First-principles data

compound	space group	case	functional	result	measured
LiPtGe	#62	-	PBEsol	volume 15.9 Å³/atom	-
KBO2	R-3c	(01-12) surface	r2SCAN+rVV10	ionization energy 4.34 eV	-
orthorhombic diarsenic pentoxide	-	-	HSE06	theoretical band gap 3.94 eV	-
Ba7Ir6O19	C2/m	-	r2SCAN	energy of formation -1.90 eV/atom	-
BaY₂O₄ (barium yttrium oxide)	#62	-	PBE0	theoretical least direct gap 5.60 eV; density 5.81 g/cm³; energy above competing phases -21 meV/atom	-
Ruddlesden-Popper Sr₄Fe₃O₁₀	-	-	Meep, on r2SCAN+U	wire-grid extinction ratio at 248 nm 3.2 dB; wire-grid transmittance at 248 nm 63 %	-
Ga₄SnO₈	#12	-	r2SCAN+rVV10	theoretical band gap 2.93 eV	-
KZnSb	#187	-	HSE06	complexity factor of the electrons in HSE06 1.5; electron mass in HSE06, in the lightest direction 0.23 mₑ; electron mass in HSE06, in the heaviest direction 0.49 mₑ; least vertical distance from the electrons' band to the next, near its edge, in HSE06 1.04 eV; assured complexity factor of the electrons in HSE06 1.27; assured density-of-states mass of the electrons in HSE06 0.13 mₑ	-
defect spinel Zn₂Ti₃O₈	-	-	Boltzmann equation in r2SCAN	share of the lattice thermal conductivity that is tunnelling between modes at 300 K by the Boltzmann equation in r2SCAN 7.49 %; ratio of the best direction's lattice thermal conductivity to the worst's at 300 K by the Boltzmann equation in r2SCAN 1.00; lattice thermal conductivity in its worst direction at 300 K by the Boltzmann equation in r2SCAN 8.20 W/(m K); mean width of the phonons, as a share of their frequency, at 300 K by the Boltzmann equation in r2SCAN 2.60 %; mean lattice thermal conductivity in r2SCAN at 300 K 8.2 W/(m K)	-
BaPdSn₃	#107	-	r2SCAN	energy of formation -0.67 eV/atom	-
tetrataenite (FeNi)	-	-	r2SCAN	net moment 1.76 μB/atom	FeNi (alloy, Fm-3m): saturation moment per atom = 1.64 μB (magnetic induction)
LuMnSi	#62	double counting: fixed, kelvin: 600, wavelength: 633	r2SCAN+DMFT at 600 K with a fixed double counting, paramagnetic, from the conductivity under 0.5 eV	plasma energy of the conductivity under 0.5 eV by DMFT 3.22 eV	-
AuSi	#63	(100) facet	r2SCAN	surface energy 0.73 J/m2	-
β-hafnium molybdate	-	-	HSE06	lattice thermal conductivity along a at 300 K by the Boltzmann equation in HSE06 2.58 W/(m K); lattice thermal conductivity along b at 300 K by the Boltzmann equation in HSE06 1.95 W/(m K); lattice thermal conductivity along c at 300 K by the Boltzmann equation in HSE06 2.58 W/(m K); free path beyond which half of the heat is carried at 300 K by the Boltzmann equation in HSE06 13.6 nm; mean lattice thermal conductivity with one isotope of each element at 300 K by the Boltzmann equation in HSE06 2.48 W/(m K); share of the heat-carrying phonons' scattering that is by four-phonon collisions at 300 K by the Boltzmann equation in HSE06 21.3 %	-
BeGa2O4	R-3	-	r2SCAN	volume 11.1 Å³/atom	-
TlTa₃O₉	#11	-	HSE06	theoretical least direct gap 3.10 eV; theoretical band gap with spin-orbit coupling 3.11 eV	-
NaLiMgGe	#216	(331) facet	r2SCAN+rVV10	surface energy 0.72 J/m2	-
Ag2CdGeTe3Se	Cm	gap: HSE06, wavelength: 248, period: 100, width: 30, height: 225	Meep, on r2SCAN+rVV10 with the gap of HSE06	wire-grid extinction ratio at 248 nm 57.0 dB; wire-grid transmittance at 248 nm 29 %	-
tetragonal Sr₈Fe₈O₂₃	-	-	r2SCAN+U	theoretical band gap 0.00 eV	-
Cu3TiS4	P-43m	-	r2SCAN	largest atomic moment 0.14 μB; magnetisation 0.06 T; size of the spin polarisation at Fermi level 60 %; lead of parallel spins over the best other order 4 meV per magnetic atom	-
SrAl₁₂O₁₉ (strontium dodecaaluminate)	#186	-	r2SCAN	volume 9.2 Å³/atom	-
YCdPb	#189	-	r2SCAN	energy of formation -0.39 eV/atom	-
In3AlP4	I-42m	temperature: 900, bands: hse06, carriers: electrons, doping: 19	strained cells' stresses (r2SCAN)	longitudinal modulus, as AMSET was given it 124 GPa	-
AgZnGaS3	Cm	-	Boltzmann equation in the hybrid HSE06	share of the lattice thermal conductivity that is tunnelling between modes at 300 K by the Boltzmann equation in HSE06 2.00 %; ratio of the best direction's lattice thermal conductivity to the worst's at 300 K by the Boltzmann equation in HSE06 1.36; lattice thermal conductivity in its worst direction at 300 K by the Boltzmann equation in HSE06 3.45 W/(m K); mean width of the phonons, as a share of their frequency, at 300 K by the Boltzmann equation in HSE06 2.70 %; mean lattice thermal conductivity at 300 K by the Boltzmann equation in HSE06 4.07 W/(m K); mean lattice thermal conductivity in HSE06 at 300 K in grains of 20 nm 1.12 W/(m K)	-
Sr₂Y₂O₅	#55	-	a fit to the RPA's screening (on r2SCAN's bands)	inverse range of the screening 1.36 Å⁻¹	-
Ca₃V₂O₈ (tricalcium divanadate)	#12	-	r2SCAN+rVV10	theoretical band gap 3.93 eV	Ca3V2O8 (R3c): optical gap = 3.5 eV (fundamental absorption boundary, optical absorption)
Mg₂GaSbN₄	#31	-	r2SCAN	static permittivity 9.1	-
orthorhombic CaGe₂O₅	-	-	Boltzmann equation in the hybrid HSE06	share of the lattice thermal conductivity that is tunnelling between modes at 300 K by the Boltzmann equation in HSE06 6.26 %; ratio of the best direction's lattice thermal conductivity to the worst's at 300 K by the Boltzmann equation in HSE06 1.52; lattice thermal conductivity in its worst direction at 300 K by the Boltzmann equation in HSE06 7.19 W/(m K); mean width of the phonons, as a share of their frequency, at 300 K by the Boltzmann equation in HSE06 1.33 %; mean lattice thermal conductivity in HSE06 at 300 K 9.66 W/(m K)	-
Ti₃Ni₂Zn₃	#189	-	r2SCAN	energy of formation -0.31 eV/atom	-
gamma-Sr₂GeSe₄	-	(110) facet	r2SCAN+rVV10	surface energy 0.48 J/m2	-
Al4B6O15	R3	-	r2SCAN+rVV10	net moment 0.00 μB/atom	-
ordered SnTe₀.₈₇₅S₀.₁₂₅	#160	-	r2SCAN+rVV10	free path beyond which half of the heat is carried at 300 K by the Boltzmann equation in r2SCAN 6.2 nm; share of the heat-carrying phonons' scattering that is by four-phonon collisions at 300 K by the Boltzmann equation in r2SCAN 17.8 %	-